DFT (r2SCAN) gives ordered Sc0.75Al0.25N (space group R-3m, #166) a computed minimum direct energy gap of 1.912 eV.
DFT-PBE gives AuSbSn2 (space group P-3m1) an average volume per atom of 27 Å3/atom.
rigid-ion Morse (force field) predicts that MgCr2O4 (space group I41/amd, #141) (remark: doubtful) has an average volume per atom of 11 Å3/atom. Experiment gives it a volume of 10.31 Å³/atom (diffraction).
rigid-ion Morse (force field) gives Cu2O (space group Pn-3m, #224) (-3% uniaxial deformation along [111]) an average volume per atom of 13 Å3/atom. In the lab, unstrained Cu2O (Pn-3m) shows a volume of 12.96 Å³/atom (diffraction).
vdW-DF-C09 gives NiBr2 (space group R-3m) (+2.4% biaxial strain in the (0001) plane, other dimensions held) a maximum local spin moment of 1.365 Bohr magnetons, a strain energy of 9.088 meV atom⁻¹ and a mean in-plane stress σ_∥ (positive = tensile) of 2.572 GPa. When unstrained NiBr2 (CdCl2 type, R-3m) is measured, the ordered moment is 2 μB (for Ni).
TPSS predicts that LN-type ZnSnO3 has a formation energy of -1.6 eV per atom.
DFT-PBE predicts that CoNi2Cu (space group P3m1, #156) has a near-Fermi-level density of states (DOS, window half-width ≈ 0.2 eV) of 1.116 states/eV per atom, a ⟨v_F⟩ of 2.682 10⁵ m/s, a spin polarization ratio near the Fermi energy of -68.71 % and a maximum local spin moment of 1.674 Bohr magnetons.
DFT-PBE gives CsGaS2-mC16 (space group C2/c, #15) (-1% uniaxial deformation along [010]) an average volume per atom of 33 Å3/atom. In the lab, unstrained CsGaS2 (C2/c) shows a volume of 30.83 Å³/atom (diffraction).
PBE+U gives SrCo3O4 (space group P1, #1) a lattice parameter along the a axis of 5.801 Å, a lattice constant b of 5.803 Å and a lattice constant c of 5.826 Å.
DFT-PBEsol predicts that FeIn2S4 (space group Fd-3m, #227) has a mass per unit volume of 4.747 g/cm^3, a ⟨d_NN⟩ of 2.378 Å, a lattice parameter along the a axis of 10.50 Å and an average nearest-neighbor distance at the 4-coordinate Fe site of 2.282 Å. When FeIn2S4 (Fd-3m) is measured, the density is 4.588 g/cm³ (indite (thiospinel), calculated from X-ray cell) and a = 10.61 Å (spinel, 298 K).
HSE06@PBE gives a sheet of Ge2NI a computed bandgap of 1.4 eV.
DFT (r2SCAN) predicts that PtHg4 (space group Im-3m) has a formation energy of -0.1 eV per atom. In the lab, it shows a formation enthalpy of -82 kJ/mol (quoted).
DFT (r2SCAN) gives β-quartz SiO2 (-1.6% (0001) biaxial strain) a strain energy of 3.339 meV atom⁻¹ and a mean in-plane stress σ_∥ (positive = tensile) of -2.441 GPa.
DFT-PBE gives Co2CuAl2 (space group R-3m, #166) (-3.6% (0001) biaxial strain) (remark: doubtful) a minimum distance from Co to its nearest neighbors of 2.467 Å and an out-of-plane strain normal to (0001) of 2.464 %.
DFT (LDA) gives MgCoO2 (space group Pmmm, #47) (+2% (100) biaxial strain) a longest Mg bond length in the first coordination shell of 2.119 Å and an out-of-plane strain normal to (100) of -1.429 %.
DFT-PBE gives Ba2LaAg3O7 (space group Pmmm, #47) an average volume per atom of 16 Å3/atom.
DFT (r2SCAN) gives rock-salt AgBr (-1% (111) biaxial strain) (remark: doubtful) a hole conductivity effective mass (directional harmonic mean) of 0.569 m₀. Experimentally, unstrained AgBr (Fm-3m) has a hole mass of 1.1 m_e (polaron mass, cyclotron resonance).
DFT-PBE predicts that ordered Ge0.5Si2.5N4 (space group Pm, #6) (-0.8% uniaxial deformation along [100]) has a strain energy of 0.649 meV atom⁻¹ and a longitudinal stress in uniaxial tension (+) or compression (−) of -2.235 GPa.
DFT-PBEsol gives ordered Ge0.875Si0.125 (space group P3m1, #156) ([11-20] axis strained by -2.25%, remaining dimensions unchanged) a lowest q = 0 optical phonon frequency ν_opt (minus sign if imaginary) of 47.07 cm-1.
DFT (LDA) gives Li2CdPb (space group Fm-3m) a near-Fermi-level density of states (DOS, window half-width ≈ 0.2 eV) of 0.304 states/eV per atom, a ⟨v_F⟩ of 10.99 10⁵ m/s, a G_VRH of 25.28 GPa, an E_Hill of 64.09 GPa, a stiffness matrix element C11 of 61.01 GPa and a stiffness matrix element C12 of 38.42 GPa.
rSCAN gives Al2O2Se (space group I4/mmm, #139) a near-Fermi-level density of states (DOS, window half-width ≈ 0.2 eV) of 0.127 states/eV per atom.
RPBE gives GaAl2NAs2 (space group P3m1, #156) a computed bandgap of 0.0 eV.
DFT-PBEsol predicts that In2GaAl3N6 (space group Cm, #8) (-1.5% (001) biaxial strain) has a lattice parameter along the a axis of 11.85 Å, a lattice constant b of 3.196 Å, a lattice constant c of 7.801 Å, a mass per unit volume of 5.393 g/cm^3, a ⟨d_NN⟩ of 1.932 Å and a minimum distance from N to its nearest neighbors of 1.863 Å.
PBE+U predicts that Cs2CuV3F12 (space group C2/m, #12) has a lattice parameter along the a axis of 12.90 Å, a lattice constant b of 7.523 Å, a lattice constant c of 7.717 Å and an angle between the a and c axes of the conventional cell of 125.0 deg.
vdW-DF-C09 gives ordered Pt2Ge1.5Si1.5 (space group P-6m2, #187) a computed bandgap of 0.0 eV.
PET-MAD-S 1.6 (machine-learned potential) predicts that wurtzite AlSb (space group P63mc, #186) has a lowest q = 0 optical phonon frequency ν_opt (minus sign if imaginary) of 47.54 cm-1.
DFT-PBEsol predicts that Ca2ZrTiO6 (space group P4/mmm, #123) has a formation energy of -3.2 eV per atom.
DFT (r2SCAN) predicts that LiAgTa2O6 (space group R32, #155) (-1.5% (0001) biaxial strain) has a computed minimum direct energy gap of 2.241 eV.
r²SCAN+rVV10 gives TiMo4Te6Se4 (space group P3m1) (remark: doubtful: the average over energy may be far from the value at the Fermi level itself, and can even change the other way) a near-Fermi-level density of states (DOS, window half-width ≈ 0.4 eV) of 0.499 states/eV per atom.
DFT-PBEsol predicts that Cs3LuF3Br3 (space group R3m, #160) (pressure: 1 GPa) has a hole conductivity effective mass (directional harmonic mean) of 1.013 m₀.
DFT (LDA) predicts that TiMoS4 (space group P-6m2, #187) (+3% (0001) biaxial strain) (remark: doubtful) has a near-Fermi-level density of states (DOS, window half-width ≈ 0.2 eV) of 0.296 states/eV per atom.
DFT (r2SCAN) predicts that TiSn2 (space group I4/mcm, #140) has a near-Fermi-level density of states (DOS, window half-width ≈ 0.2 eV) of 0.480 states/eV per atom.